SrHg2 (P6/mmm): theory against experiment

Lattice constant c. Calculations give 3.969 Å with r2SCAN meta-GGA. Measurements give 3.869 Å (AlB2 type).

Lattice constant a. Calculations give 5.021 Å with r2SCAN meta-GGA. Measurements give 4.929 Å (AlB2 type).

Volume. Calculations give 27.75 Å³/atom with r²SCAN+rVV10, 28.63 Å³/atom with r2SCAN meta-GGA, 26.06 Å³/atom with PBEsol+D3(BJ), 28.69 Å³/atom with PET-MAD-S 1.6 (machine-learned potential), 27.83 Å³/atom with DFT (PBEsol) and 28.09 Å³/atom with SCAN. In the lab it is 27.13 Å³/atom (diffraction).